Computed values

Compound & Space group & System & Method & Remark & Result & lab value \\
\hline
SnGe₂N₄ & R3m, #160 & sheared by +2.4% between the [1-100] and [11-20] axes & HSE06@PBE & - & computed smallest direct gap 2.104 eV & - \\
ReMoS₄ & R3m, #160 & under 1.5 GPa & DFT (LDA) & - & computed band gap 0.00 eV & - \\
TiSnPb₂O₆ & Pmm2, #25 & +1.6% biaxial strain parallel to (001) & DFT (LDA) & doubtful & hole mass (harmonic mean over directions) 0.620 m_e & - \\
ordered W₀.₅Mo₀.₅S₁.₅Se₀.₅ & P3m1, #156 & +0.8% biaxial strain parallel to (0001) & PET-OMAD-S+D3(BJ) (machine-learned potential) & - & energy relative to the unstrained cell 2.047 meV/atom; mean in-plane stress, positive in tension 2.339 GPa & - \\
cristobalite-type BAsO₄ & - & -1.5% biaxial strain parallel to (001) & PET-OMat-S (machine-learned potential) & - & energy relative to the unstrained cell 1.119 meV/atom; mean in-plane stress, positive in tension -1.002 GPa & - \\
ordered HfS₁.₂₅Te₀.₇₅ & Cm, #8 & - & PET-OMat-S (machine-learned potential) & - & volume 26.4 Å³ per atom & - \\
TaScBa₂O₆ & P4/mmm, #123 & at the lattice parameters of Ba₂AlTaO₆ & DFT-HSE06 & - & computed band gap 2.33 eV & unstrained TaScBa2O6 (Fm-3m): band gap 4.66 eV (powder, diffuse reflectance) \\
InGa2N2As & Imm2 & - & DFT-PBEsol & - & density 6.206 g/cm³; mean distance to the nearest neighbour 2.094 Å; lattice constant a 3.435 Å; lattice constant b 3.630 Å; lattice constant c 15.33 Å; mean distance from the N site to its 4 nearest neighbours 2.058 Å & - \\
ordered Ta₀.₅Nb₀.₅N & Imm2, #44 & +3% biaxial strain parallel to (001) & DFT (LDA) & - & volume 11.0 Å³ per atom & - \\
GeSc₂Te₄ & - & two-dimensional crystal & DFT (LDA) & - & ionization energy 5.40 eV & - \\
Al2O3 & R-3 & +2% uniaxial strain along [0001] & rigid-ion Morse (force field) & - & volume 8.7 Å³ per atom & unstrained Al2O3 (R-3c): volume 8.47 Å³/atom (diffraction) \\
willemite-II Si3N4 & I-43d & - & PET-OMAD-S (machine-learned potential) & - & volume 9.6 Å³ per atom & Si3N4 (P63/m): volume 10.40 Å³/atom (295 K, diffraction) \\
B2 RuTi & Pm-3m, #221 & +0.8% biaxial strain parallel to (110) & DFT-PBE & - & volume 14.7 Å³ per atom & unstrained RuTi (Pm-3m): volume 14.42 Å³/atom (diffraction) \\
ReWSe₄ & P-6m2, #187 & under 2 GPa & MS2 & - & magnetic moment 0.00 μB per atom & - \\
SnCuPd₂ & P3m1, #156 & - & PET-OMat-S (machine-learned potential) & - & shear modulus (Hill average) 19.92 GPa; Young's modulus (Hill average) 56.18 GPa; elastic constant C11 107.5 GPa; elastic constant C12 89.41 GPa; elastic constant C13 102.8 GPa; elastic constant C33 183.5 GPa & - \\
BiLiCs₂Br₆ & Fm-3m, #225 & uniaxially strained by -0.5% along [111] & PBE+D3 & doubtful & hole mass (harmonic mean over directions) 1.165 m_e & - \\
SnHgMn₂ & Pmmm, #47 & - & DFT-PBE & not the ground state & density of states within about 0.2 eV of the Fermi level 0.797 states/eV per atom; mean Fermi velocity 3.326 10⁵ m/s; spin polarisation near the Fermi level -43.73 %; largest spin moment on one atom 3.498 μB & - \\
BiSbSeTe₂ & - & two-dimensional crystal, ε_biax = +0.5% in plane & PET-OMat-S (machine-learned potential) & - & lowest optical phonon at the zone centre (negative if imaginary) 39.16 cm⁻¹ & - \\
K2MnPI & Ima2 & +3% biaxial strain in the (100) plane & DFT-PBE & not the ground state & volume 35.9 Å³ per atom & - \\
Ba2CuO2Te & P4/mmm & -0.5% uniaxial strain along [001] & DFT-PBE & - & lattice constant a 4.152 Å; lattice constant c 7.951 Å; density 6.031 g/cm³; mean distance to the nearest neighbour 2.563 Å; shortest distance from Ba to its first shell of neighbours 2.751 Å; longest distance from Ba to its first shell of neighbours 2.751 Å & - \\
ZrTaSi2 & Pmmm & at 12 GPa & DFT-PBE & - & computed band gap 0.00 eV & - \\
MgAgHBr₂ & Pmmm, #47 & - & HSE06@PBE & - & computed band gap 3.21 eV & - \\
ordered In₀.₄Ga₀.₄Al₀.₂N & R3m, #160 & - & DFT (LDA) & - & lattice constant a 3.059 Å; lattice constant c 37.78 Å; density 7.585 g/cm³; mean distance to the nearest neighbour 2.146 Å; shortest distance from Ga to its first shell of neighbours 2.111 Å; longest distance from Ga to its first shell of neighbours 2.144 Å & - \\
IrGdC₄ & Pbam, #55 & - & PBE+U & - & volume 13.7 Å³ per atom & - \\